Compound	Space group	System	Theory	Remark	Result	measured
ZnCs2ClI3	Immm, orthorhombic	-	HSE06	-	theoretical smallest valence-to-conduction band gap at the same k-point 2.978 eV; direction-averaged hole mass mh (harmonic mean) 3.993 mₑ	-
ScLuO3	R3m, rhombohedral	-	SevenNet-l3i5+D3(BJ) (machine-learned potential)	-	K0 162 GPa	-
Al6Fe5	Immm, orthorhombic	(010) biaxial strain, ε∥ = +1%, ε⊥ = 0	PBEsol+DMFT	-	long-time d-shell moment in the paramagnet (maximum over sites) 1.685 Bohr magnetons; largest instantaneous d-shell magnetic moment 2.164 Bohr magnetons; ratio of the quasiparticle effective mass to the band mass 2.852	-
Pd5Co	R32, rhombohedral	(0001) in-plane biaxial strain of -2%	TASK	-	mean density of states in a window of roughly ±0.2 eV centred on EF 0.949 states/eV per atom; spin polarization P close to the Fermi level -71.28 %; maximum site-projected spin moment 2.379 Bohr magnetons	-
massicot (PbO)	-	-	r2SCAN+D3(BJ)	-	K0 28 GPa	bulk modulus = 22.7 GPa (massicot, single crystal, isothermal, single-crystal XRD compression)
MnCu4Hg5	P4/mmm	-2.4% biaxial strain in the (001) plane	r2SCAN	-	net magnetic moment μ 0.41 μB per atom	-
Ti3Ru2Ir	P4/mmm	-	r2SCAN	-	volume 14.6 Å³ per atom	-
PtVTiS6	Cm, monoclinic	(010) in-plane biaxial strain of -1%	BEEF-vdW	-	net magnetic moment μ 0.11 μB per atom	-
Nb2Y5O12	C2/m, monoclinic	(001) in-plane biaxial strain of +2%	r2SCAN	-	a-axis length 12.60 angstrom; unit-cell edge length b 5.979 angstrom; cell parameter along the c axis 7.282 angstrom; volumetric mass density 5.236 g/cm3; mean NN distance 2.138 angstrom; minimum first-shell coordination distance d_min of Y 2.236 angstrom	-
C14H12N2O4	P-1, triclinic	under 3 GPa	sX-LDA	-	theoretical band gap 3.11 eV	-
MoSr3O6	C2/m, monoclinic	-	r2SCAN	-	absorption edge at α = 10 μm⁻¹ 3.201 eV; R at 589 nm 16.20 %; refractive index at a wavelength of 589 nm 2.347; absorption index k at 589 nm 0.000; refractive index at a wavelength of 193 nm 2.043; absorption index k at 193 nm 0.106	-
Ga3Co2	P-3m1, trigonal	-	HSE06	doubtful: it includes the strain energy of another functional's geometry	ΔHf -0.02 eV atom⁻¹	-
MnAgS2	P63/mmc, hexagonal	-	PBEsol+DMFT	-	long-time d-shell moment in the paramagnet (maximum over sites) 2.105 Bohr magnetons; largest instantaneous d-shell magnetic moment 2.556 Bohr magnetons	-
RuCo2NiAl4	P4/mmm	+2.4% biaxial strain in the (100) plane, other dimensions held	r2SCAN	-	theoretical band gap 0.00 eV	-
ordered Sc0.6Ga0.4N	I-4m2, tetragonal	(001) in-plane biaxial strain of -1.2%	SCAN+rVV10	-	average electron effective mass 0.86 mₑ	-
Mo2CrC2	R-3m, rhombohedral	with the lattice vectors of VMo2C2	HSE06	-	theoretical band gap 0.00 eV	-
SnCl2F	I4/mmm, tetragonal	under 2 GPa	MVS	doubtful	direction-averaged hole mass mh (harmonic mean) 0.522 mₑ	-
GeP2	Pa-3	-	r2SCAN	-	Poisson's ratio (Voigt–Reuss–Hill average) 0.224; longitudinal sound velocity vl (polycrystalline) 6.174 km s⁻¹; vt (polycrystal) 3.680 km s⁻¹; θD from the mean sound velocity 466.2 K	-
AuSi4Sb2	C2/m	+2% biaxial strain in the (001) plane	PBEsol	-	volume 21.7 Å³ per atom	-
CrAs2	Pnn2, orthorhombic	under 10 GPa	r2SCAN	-	a-axis length 5.313 angstrom; unit-cell edge length b 6.193 angstrom; cell parameter along the c axis 2.966 angstrom; volumetric mass density 6.869 g/cm3; mean NN distance 2.412 angstrom; minimum first-shell coordination distance d_min of As 2.405 angstrom	-
PuB2C	R-3m	+1.5% biaxial strain in the (10-10) plane	r2SCAN	-	net magnetic moment μ 1.18 μB per atom	-
AlGa2YN4	I-4, tetragonal	-	PBEsol	-	direction-averaged hole mass mh (harmonic mean) 1.734 mₑ; isotropic shear modulus μ (Hill approximation) 58.49 GPa; Young's modulus E in the Hill approximation 156.8 GPa; c11 224.9 GPa; c12 132.7 GPa	-
NiPd7	Fm-3m, cubic	ferromagnetic (001) planes stacked antiferromagnetically	PBEsol	doubtful	net magnetic moment μ 0.00 μB per atom	-
RuLaBa2O6	R-3, rhombohedral	+0.8% uniaxial deformation along [1-100]	HSE06	-	maximum site-projected spin moment 2.196 Bohr magnetons; E_strain 0.049 meV/atom; σ (uniaxial, tension positive) 0.648 GPa	unstrained RuLaBa2O6 (P-1): ordered moment = 1.96 μB (powder, for Ru, neutron diffraction)
TaWN2	P-3m1	-	LDA	-	mean density of states in a window of roughly ±0.4 eV centred on EF 0.367 states/eV per atom	-
OsBaF6	R-3m, rhombohedral	under 5 GPa	r2SCAN+D3(BJ)-ATM	-	net magnetic moment μ 0.25 μB per atom	-
NbAs2	C2/m, monoclinic	initial space group C2/m	MACE-MPA-0 (machine-learned potential)	-	isotropic shear modulus μ (Hill approximation) 75.55 GPa; Young's modulus E in the Hill approximation 192.3 GPa; Poisson's ratio (Voigt–Reuss–Hill average) 0.273; longitudinal sound velocity vl (polycrystalline) 5.705 km s⁻¹; vt (polycrystal) 3.188 km s⁻¹; θD from the mean sound velocity 402.6 K	-
NaGeBiTe3	P3m1, trigonal	+1% uniaxial deformation along [0001]	PBEsol	-	average electron effective mass 0.15 mₑ	-
ordered CaCuAs0.5Sb0.5	Ama2, orthorhombic	-	optPBE-vdW	-	theoretical band gap 0.00 eV	-
AlRbPH	P63mc, hexagonal	-	LDA	-	theoretical band gap 1.98 eV	-
AlZnNi4Hf2	P-3m1, trigonal	-	optB88-vdW	-	volume 14.4 Å³ per atom	-
InWOCl4	C2/m, monoclinic	with the lattice vectors of WInOBr4	r2SCAN+rVV10	-	mean NN distance 2.361 angstrom; first-shell ⟨d⟩ at the Cl site 2.370 angstrom	-